Calculated properties

- TiNb2C (#194): DFT (PBEsol) calculated band gap 0.00 eV
- ordered Ta0.5Nb0.5 (#129), on the lattice of TaMo: DFT (PBEsol) mean distance to the nearest neighbour 2.764 Å, mean distance from the Nb site to its 8 nearest neighbours 2.764 Å
- MoZrN2 (#129): DFT (PBEsol) energy of formation -1.09 eV/atom
- zincblende InP, +2% biaxial strain in the (111) plane, other dimensions held: DFT (PBEsol) (remark: doubtful: the gap is so narrow that the bands may be inverted) hole mass (harmonic mean over directions) 0.077 m_e; vs observed: unstrained InP (F-43m): hole mass = 0.6 m_e (298 K, density-of-states)
- InGa2AlAs4 (#115): DFT (PBEsol) hole mass (harmonic mean over directions) 0.074 m_e
- MgGeN2 (R-3m): DFT (PBEsol) volume 9.5 Å³/atom
- cubic perovskite CsCaF3 (#221): PBEsol0 calculated band gap 9.94 eV
- MgAl2O4 spinel (Fd-3m): DFT (PBEsol) mean electron mass 0.37 m_e
- BeMgZnTe3 (#156): DFT (PBE) (remark: without LO-TO splitting) top optical phonon 458 cm-1
- Na4HCl3 (Pm-3m): rSCAN (remark: doubtful: it includes the strain energy of another functional's geometry) energy of mixing from NaCl and NaH in the Fm-3m structure 42.29 meV/atom
- Ti (#191): AM05 volume 16.5 Å³/atom; vs observed: Ti (P63/mmc): volume = 17.66 Å³/atom (diffraction)
- AgCuAl (#156): DFT (PBEsol) elastic Debye temperature 312.9 K
- Os (P63/mmc), at 3 GPa: DFT (PBEsol) density of states within about 0.2 eV of the Fermi level 0.567 states/eV per atom, mean Fermi velocity 8.054 10⁵ m/s, Drude plasma energy (mean over directions) 8.637 eV, Drude plasma energy (in the basal plane) 8.138 eV, Drude plasma energy (along c) 9.556 eV, resistivity times mean free path, ρλ (mean over directions) 5.476 10⁻¹⁶ Ω m²
- alpha-Zr (P63/mmc): DFT (r2SCAN) (remark: doubtful) mean Fermi velocity 3.433 10⁵ m/s
- B11 ZrAg (#129), +3.6% uniaxial strain along [110]: DFT (PBEsol) calculated band gap 0.00 eV
- YGaN2 (#115): DFT (PBE) lowest optical phonon at the zone centre (negative if imaginary) 160.7 cm⁻¹
- D019 Ni3Sn: PET-OMat-S (machine-learned potential) energy of formation -0.18 eV/atom; vs observed: formation enthalpy = -24.6 kcal/mol (MgCd3 type, 298 K)
- ordered Si0.5Sn0.5 (#187): DFT (r2SCAN) density 4.496 g/cm³, mean distance to the nearest neighbour 2.485 Å, lattice constant a 4.232 Å, lattice constant c 6.992 Å, mean distance from the Sn site to its 4 nearest neighbours 2.660 Å
- PbTiO3 (#99), +3% biaxial strain in the (001) plane, other dimensions held: DFT (PBEsol) mean distance to the nearest neighbour 2.011 Å, shortest distance from Pb to its first shell of neighbours 2.512 Å, longest distance from Pb to its first shell of neighbours 2.876 Å
- SnZnS2 (#115): SCAN (remark: doubtful: it includes the strain energy of another functional's geometry) energy of formation -0.45 eV/atom
- niccolite (NiAs): DFT (PBEsol) energy of formation -0.33 eV/atom; vs observed: formation enthalpy = -72 kJ/mol (hexagonal, 298 K)
- ordered Mg0.75Zn0.25O (#221), -3% biaxial strain in the (001) plane: DFT (r2SCAN) energy relative to the unstrained cell 20.93 meV/atom, mean in-plane stress, positive in tension -12.29 GPa
- AgCuAl2 (#187): DFT (PBEsol) bulk modulus 114 GPa
- rock-salt ScSb (Fm-3m), +1% biaxial strain in the (110) plane, other dimensions held: DFT (PBEsol) phonon-limited resistivity at 300 K 16.4 μΩ cm
- B4C3 (#166): DFT (PBEsol) bulk modulus 299 GPa
- sphalerite ZnTe, at 1 GPa: DFT (LDA) mean electron mass 0.09 m_e; vs observed: ZnTe (F-43m) at ambient pressure: electron mass = 0.12 m_e (average weighted mass)
- InBN2 (P-4m2): B3LYP calculated smallest direct gap 2.456 eV
- KNaF2 (P4/mmm): DFT (PBEsol) highest zone-centre vibration of the computed cell 296.9 cm⁻¹
- B1 NaF: DFT (LDA) Poisson's ratio (Hill average) 0.249, longitudinal speed of sound in a polycrystal 6.069 km/s, transverse speed of sound in a polycrystal 3.508 km/s, elastic Debye temperature 512.6 K; vs observed: Poisson's ratio = 0.24 (single crystal, 300 K, isotropic average of handbook single-crystal elastic constants), longitudinal speed of sound = 5.663 km/s (NaCl structure, polycrystal, derived from elastic constants and density, VRH average), transverse speed of sound = 3.33 km/s (isotropic speed), Debye temperature = 474.5 K (NaCl structure, from elastic constants)
- zincblende HgTe, at 8 GPa: hybrid DFT (HSE06) calculated band gap 0.46 eV; vs observed: HgTe (F-43m) at ambient pressure: band gap = 0.0 eV (300 K)
- ordered AlP0.5As0.5 (#156), +1.2% biaxial strain in the (11-20) plane: GFN1-xTB (tight binding) volume 21.8 Å³/atom
- L12 PdCu3: DFT (r2SCAN) (remark: without LO-TO splitting) top optical phonon 243 cm-1